Calculated properties

r²SCAN predicts that NiRh5In6 (space group P2/m) has an elastic modulus c44 of 77.5 GPa, an elastic modulus c55 of 32.2 GPa, an elastic modulus c66 of 79.0 GPa, an elastic modulus c15 of -15.2 GPa, an elastic modulus c25 of 15.5 GPa and an elastic modulus c35 of -5.5 GPa. r²SCAN gives YAgZn (space group C2/m) an unsigned quadrupole coupling constant (QCC) of Zn of 14.7 MHz and a highest nuclear quadrupole resonance frequency of zinc of 4.41 MHz. r²SCAN predicts that Cm3AsS5Cl2 (space group Cc) has a net magnetisation of 7 μB per formula unit and a μ0M of 0.32 T. HSE06 gives Bi2Hg3S2Cl8 (space group C2/m) a theoretical smallest direct gap of 4.12 eV, a bandgap calculated with spin–orbit coupling (SOC) of 3.37 eV and a theoretical lowest direct bandgap including spin-orbit interaction of 3.37 eV. As measured, it has a band gap of 3.26 eV (optical measurement). r²SCAN predicts that KHSeO3 (space group P-1) has a ratio of bulk modulus to shear modulus of 1.61, a longitudinal wave speed cL of 3.69 km s⁻¹, a transverse elastic wave velocity vt of 2.15 km s⁻¹, an average sound velocity of 2.39 km s⁻¹, a Debye temp. of 293 K and a minimum lattice thermal conductivity κ_min of 0.76 W m⁻¹ K⁻¹. r²SCAN gives Ca3Pt2Sn4 (space group C2/m) a distance between the nearest platinum and tin atoms of 2.60 angstrom, a distance between the nearest calcium and platinum atoms of 3.12 angstrom and a distance between the nearest calcium and tin atoms of 3.26 angstrom. r2SCAN+U gives MnInVF6 (space group C2) an electron effective mass of 34.00 m₀. r²SCAN gives Ca4Pd3Ag (space group P4/mmm) (remark: metallic, and in good metals electrons carry most of the heat) a ratio of bulk modulus to shear modulus of 2.21, a longitudinal wave speed cL of 4.04 km s⁻¹, a transverse elastic wave velocity vt of 2.15 km s⁻¹, an average sound velocity of 2.40 km s⁻¹, a Debye temp. of 254 K and a minimum lattice thermal conductivity κ_min of 0.58 W m⁻¹ K⁻¹. r²SCAN gives beta-BiB3O6 an elastic modulus c44 of 69.5 GPa, an elastic modulus c55 of 62.9 GPa, an elastic modulus c66 of 45.1 GPa, an elastic modulus c15 of 3.5 GPa, an elastic modulus c25 of 7.5 GPa and an elastic modulus c35 of -26.9 GPa. r2SCAN+rVV10 predicts that C20H28Cl2CoN8O12 (space group P-1) has an average Bader charge of Co of 1.40 e, an average Bader charge of C of 0.33 e, an average Bader charge of O of -1.10 e, an average Bader charge of N of -0.74 e, an average Bader charge of H of 0.17 e and an average Bader charge of Cl of 3.30 e. r2SCAN+rVV10 predicts that KAuSe3 (space group C2/c) has a theoretical smallest direct gap of 1.54 eV and a bandgap calculated with spin–orbit coupling (SOC) of 1.32 eV. r²SCAN predicts that CaBe2Ge2-type SrPt2As2 has an average Bader charge of Sr of 1.45 e, an average Bader charge of Pt of -0.69 e and an average Bader charge of As of -0.04 e.